formula  space group  system  experimental value  functional  remark  result
FeOCl  Pmmn  isolated sheet, 2 layers  -  rev-vdW-DF2  not the ground state  cleavage energy 0.23 J/m2
CaSiGe  R3m  (11-20) surface, 11.7 Å film  -  DFT (LDA)  -  density of states within about 0.2 eV of the Fermi level 0.277 states/eV per atom
La2NiS4  I4/mmm  (100) surface, 4.7 Å film  -  PW91  -  density of states within about 0.2 eV of the Fermi level 0.723 states/eV per atom; spin polarisation near the Fermi level -29.12 %; largest spin moment on one atom 0.673 μB
zinc-blende CdSe  F-43m  (110) surface, 4.3 Å film  -  DFT (LDA)  -  surface energy 0.42 J/m2
Ti3HfCN3  R3m  under +4.5% of biaxial strain in the (0001) plane  -  vdW-DF-cx  -  density of states within about 0.4 eV of the Fermi level 0.369 states/eV per atom
CrB-type SrSi  Cmcm  (001) surface, 12.2 Å film  -  SevenNet-l3i5 (machine-learned potential)  -  surface energy 0.59 J/m2
NbGe2  P3212  neutral germanium-site vacancy (V_Ge), 27-atom cell, Nb-rich  -  WC  doubtful: it includes the strain energy of another functional's geometry  defect formation energy 1.23 eV
B2CSe  R3m  isolated sheet, 3 layers  -  DFT (LDA)  doubtful  ionization energy 4.06 eV
InGaS3  Cm  (010) surface, 3.8 Å film  bulk InGaS3 (P61): band gap = 2.73 eV (imaging spectroscopic ellipsometry)  DFT-PBE  -  calculated band gap 2.25 eV
rutile TiO2  P42/mnm  -  a = 4.585, c = 2.953 Å (rutile)  DFT (LDA)  -  lattice constant a 4.548 Å; lattice constant c 2.917 Å
Ga4TeSe3  P3m1  -  -  PBE+D3(BJ)  -  energy of formation -0.47 eV/atom
NbWSSe3  P3m1  Bi substituting for Se (site 2 of 3), 8.33% Bi  -  DFT (LDA)  doubtful  density of states within about 0.4 eV of the Fermi level 0.502 states/eV per atom
ordered CsCaBr2.5Cl0.5  I4/mmm  -  -  DFT-PBE  doubtful  hole mass (harmonic mean over directions) 1.342 m_e
MoSSe  Cm  -  -  r2SCAN+D3(BJ)  -  lattice constant a 12.79 Å; lattice constant b 3.238 Å; lattice constant c 5.594 Å; density 5.980 g/cm³; mean distance to the nearest neighbour 2.439 Å; β of the conventional cell 97.08 °
MoSe2  -  molybdenum-site vanadium in a sheet, 25% V  -  DFT-HSE06  -  ionization energy 5.90 eV
ordered Ba0.5Sr0.5Hf0.5Ti0.5O3  Pmmm  -  -  DFT-PBEsol  -  bulk modulus 176 GPa
ordered Ga0.5Al0.5As0.75Sb0.25  R3m  (11-20) surface, 8.2 Å film  -  PET-MAD-S 1.6 (machine-learned potential)  -  surface energy 0.68 J/m2
SnS2  Fd-3m  -  SnS2 (P-3m1): band gap = 2.28 eV (single crystal, 300 K, indirect, XPS and IPES)  DFT (LDA)  -  calculated band gap 0.99 eV
ordered Ga0.5Al0.5Sb  Cm  -  -  DFT-PBE  -  energy of formation 0.05 eV/atom
L12 Au3Ag  -  (111) surface, 9.4 Å film  -  DFT-r2SCAN  -  surface energy 0.89 J/m2
ReFe3  P63/mmc  Cd substituting for Re, 25% Cd  -  DFT-PBEsol  -  density of states within about 0.4 eV of the Fermi level 1.163 states/eV per atom; spin polarisation near the Fermi level -13.23 %; net spin moment of the cell 7.058 μB; largest spin moment on one atom 1.472 μB
Tl2WCl6  Fm-3m  -  -  DFT-PBEsol  -  density of states within about 0.2 eV of the Fermi level 1.185 states/eV per atom
BAlAs2  P-4m2  -  -  DFT-PBE  -  lattice constant a 3.684 Å; lattice constant c 5.463 Å
FeCo3B2  Fmm2  (110) surface, 5.5 Å film  -  PET-OMat-S (machine-learned potential)  -  surface energy 2.64 J/m2